crystal	space group	case	experimental value	method	remark	result
CSi11	P3m1	-	-	LDA	-	V/N 17.9 Å³/atom
ordered Mg0.6Cd0.4O	Immm	under biaxial strain of +1% in the (001) plane	-	PBEsol	-	calculated smallest valence-to-conduction band gap at the same k-point 1.862 eV
ordered Si0.5Ge0.5	R-3m	-	-	Tersoff (force field)	-	V/N 21.3 Å³/atom
ordered W0.5Mo0.5O3	Cmmm	-	-	PBE	-	V/N 15.3 Å³/atom
PbAl2SnO6	R32	-	-	r2SCAN	doubtful: it includes the strain energy of another functional's geometry	formation energy -2.27 eV/atom
YScAl2N4	Pmm2	-	-	HSE03	-	calculated bandgap energy 1.65 eV
cubic zinc monosulfide	-	uniaxial [111] strain of -1%	-	PBEsol	-	elastic strain energy 0.811 meV per atom; uniaxial stress (+ tensile, − compressive) -1.219 GPa
AgAu2N	P4/mmm	under biaxial strain of +1% in the (001) plane	-	SCAN	-	elastic strain energy 4.282 meV per atom; avg. in-plane stress (+ = tension) 2.532 GPa
YSi2TaO8	I-4m2	shear strain of +3% between the [001] and [110] directions	-	PBEsol	without LO-TO splitting	highest Γ-point phonon frequency 1050 cm⁻¹
HgZnGaP2	P2/m	-	-	PET-OMAD-S (machine-learned potential)	-	lowest optical phonon frequency at Γ (imaginary shown as negative) -42.14 cm⁻¹
Cr4C3N	Pm-3m	-	-	PBE	not the ground state; doubtful: it includes the strain energy of another functional's geometry	formation energy -0.01 eV/atom
ZrPtS4	P2/m	-	-	TASK	-	m_h* (harmonic average over directions) 0.566 m_0
Bi2Sb4Te9	P-3m1	under biaxial strain of -1.5% in the (0001) plane	-	r2SCAN+D3(BJ)	-	elastic strain energy 3.561 meV per atom; avg. in-plane stress (+ = tension) -1.147 GPa
ordered W0.5Mo0.5S0.75Se1.25	P3m1	at a pressure of 2 GPa	-	PBE+D3(BJ)	doubtful	mean electronic dielectric constant ε_∞ 13.80
CuGaSiO4	Cc	under biaxial strain of +0.5% in the (001) plane	-	r2SCAN+D4	-	elastic strain energy 0.346 meV per atom; avg. in-plane stress (+ = tension) 0.965 GPa
silicon(IV) oxide (SiO2)	P2_13	-	volume 15.29 Å³/atom (diffraction)	SevenNet-l3i5+D3(BJ) (machine-learned potential)	-	V/N 14.6 Å³/atom
4H-carborundum	P6_3mc	P63mc (form 1) before relaxation	longitudinal speed of sound 13.5 km/s (4H), Debye temperature 1300 K (4H, 300 K); SiC (phase not stated): transverse speed of sound 7750 m/s (ceramic, ultrasonic pulse-echo)	GFN1-xTB (tight binding)	-	speed of sound (longitudinal, polycrystalline) 11.41 km s⁻¹; aggregate shear-wave velocity V_S 6.768 km s⁻¹; elastic Debye temperature θ_D 994.6 K
Mg2ZnO3	P-3m1	+1% (11-20) biaxial strain, out-of-plane dimension fixed	-	HSE06@PBE	-	calculated bandgap energy 4.77 eV
TiPtSi	Pnma	-4.5% biaxial strain in the (001) plane	-	r2SCAN	-	V/N 14.0 Å³/atom
FeCoMnNi	P4mm	-	-	PBE	-	ρ 7.968 g/cm3; average nearest-neighbor distance 2.475 Å; unit-cell parameter a 2.886 Å; c-axis lattice parameter 5.714 Å; avg. NN distance at the Mn site (14 neighbors) 2.669 Å
GeSi3O8	C2	-2.25% biaxial strain in the (001) plane, other dimensions held	-	PET-OMat-S+D3(BJ) (machine-learned potential)	-	elastic strain energy 2.812 meV per atom; avg. in-plane stress (+ = tension) -1.503 GPa
CoAgGe2	Pmn2_1	-	-	r2SCAN	-	formation energy 0.20 eV/atom
AuSbS2	C2/m	at a pressure of 2 GPa	-	SCAN	doubtful	mean carrier speed at the Fermi energy 9.182 10⁵ m/s
Lu3ZrP4	Pm-3m	-	-	r2SCAN	-	calculated bandgap energy 0.00 eV